First-principles data

When CsSmCdSe3 (Cmcm) is measured, the band gap is 2.45 eV (single crystal, (001) face). According to B3LYP, CsSmCdSe3 (space group Cmcm, no. 63) (remark: 4f levels left out) has a computed band gap of 3.21 eV.
Measurements on CsHoZnTe3 (Cmcm) find a band gap of 2.12 eV (approximate value). According to G0W0 from PBE, CsHoZnTe3 (space group Cmcm, no. 63) (structure relaxed with r2SCAN+rVV10) (remark: 4f levels left out) has a computed band gap of 2.49 eV.
As measured, Hg3Se2Br2 (C2/m) has a band gap of 2.22 eV (direct). At the evGW0 level, Hg3Se2Br2 (space group C2/m) (on the r2SCAN+rVV10 structure) shows a computed band gap of 2.86 eV.
At the LAK level, bismuth tetrathiophosphate (space group Ibca, no. 73) shows a computed band gap of 2.17 eV.
According to B3LYP, lithium nitrate (space group R-3c, no. 167) has a computed band gap of 5.40 eV.
At the PBE level, disodium peroxide (space group P-62m, no. 189) shows a computed band gap of 1.80 eV.
At the r2SCANh level, LiFePO4 (space group Pnma) shows a computed band gap of 3.02 eV.
Experiment gives CdCr2S4 (Fd-3m) an optical gap of 1.57 eV (optical absorption edge at room temperature). According to mTASK, cadmium thiochromite thiospinel (based on the r2SCAN crystal structure) has a computed band gap of 1.51 eV.
According to LC-ωPBE, K2CuNbS4 (space group Fddd, no. 70) (structure relaxed with r2SCAN+rVV10) has a computed band gap of 7.85 eV.
Experimentally, ZnGeP2 (I-42d) has a band gap of 2.0 eV (single crystal, absorption edge and electroreflectance). According to PBE0, chalcopyrite zinc germanium diphosphide (space group I-42d, no. 122) has a computed band gap of 2.58 eV.
At the PBE+D3 level, CuH (space group P63mc) shows a computed band gap of 0.60 eV.
As measured, PdSe2 (Pbca) has a band gap of 0.4 eV (orthorhombic, polycrystal, thermal gap, p-type). At the an optimally tuned hybrid with spin-orbit coupling level, orthorhombic PdSe2 (space group Pbca) (on the r2SCAN structure) shows a computed band gap of 0.92 eV.